DFT results

- Li2MnMo3O8 (space group P63mc): PBE volume 10.9 Å³/atom
- cubic TiBaO3: LDA volume 12.3 Å³/atom [expt.: volume = 12.89 Å³/atom (diffraction)]
- CoFeO2 (space group P4/mmm, No. 123), biaxially strained by -0.75% in the (001) plane: PET-OMat-S (machine-learned potential) (remark: not the ground state) volume 10.2 Å³/atom
- beta-pyrochlore Os2CsO6, at 3 GPa: r2SCAN volume 14.2 Å³/atom
- In2Cu3ScO6 (space group C2/m, No. 12), under uniaxial strain of -0.75% in the [100] direction: PBE volume 13.9 Å³/atom
- MoW2Si6 (space group Fmmm, No. 69), under uniaxial strain of -1.5% in the [001] direction: PBEsol volume 13.2 Å³/atom
- Zn2MgO3 (space group Cmc21, No. 36), biaxially strained by +1.5% in the (001) plane: PBEsol volume 12.0 Å³/atom
- KBiS2 (space group R-3m): LDA volume 25.6 Å³/atom [expt.: volume = 27.18 Å³/atom (293 K, diffraction)]
- NbW2CN2 (space group P3m1), at 4 GPa: PET-OMat-S (machine-learned potential) volume 12.6 Å³/atom
- IrCo2 (space group I4/mmm, No. 139): CHGNet 0.3.0 (machine-learned potential) volume 12.0 Å³/atom
- W3Zr3Sb2 (space group R32, No. 155): PET-MAD-S 1.6 (machine-learned potential) volume 18.9 Å³/atom
- Y3Si6N11 (space group P4bm), -1% uniaxial strain along [001]: PBE volume 12.0 Å³/atom
- PtIrSi2 (space group P21/m, No. 11), biaxially strained by +2% in the (010) plane: PBE volume 15.2 Å³/atom
- Pd2SiO4 (space group Fd-3m, No. 227): PBEsol volume 10.9 Å³/atom
- ZnMgO2 (space group P-4m2, No. 115), biaxially strained by -2.4% in the (110) plane: PET-OMat-S (machine-learned potential) volume 12.1 Å³/atom
- Sn2Sb2Se5 (space group Cm, No. 8): r2SCAN volume 28.8 Å³/atom
- HgMoTa2 (space group Fm-3m, No. 225): PET-OMAD-S (machine-learned potential) volume 17.4 Å³/atom
- H2NiSO5 (space group C2/c, No. 15), under uniaxial strain of +1% in the [001] direction: SevenNet-0 (machine-learned potential) volume 9.9 Å³/atom [expt.: unstrained H2NiSO5 (C2/c): volume = 9.52 Å³/atom (273 K, diffraction)]
- MgGeN2 (space group R3m, No. 160), biaxially strained by +1.5% in the (0001) plane: PBEsol volume 12.3 Å³/atom
- YMg (space group P-6m2, No. 187): PET-OMat-S (machine-learned potential) volume 28.5 Å³/atom [expt.: YMg (Pm-3m): volume = 27.65 Å³/atom (diffraction)]
- TaSbO5 (space group I4mm, No. 107), at 6 GPa: PBE volume 18.1 Å³/atom
- SnSi3O8 (space group C2/m, No. 12), at 6 GPa: PET-OMAD-S (machine-learned potential) volume 8.6 Å³/atom
- A15 V3Si (space group Pm-3n, No. 223): r2SCAN volume 12.8 Å³/atom [expt.: volume = 13.03 Å³/atom (diffraction)]
- Al8O8TeSe3 (space group C2/m), at 2.5 GPa: PET-OMAD-S (machine-learned potential) volume 15.1 Å³/atom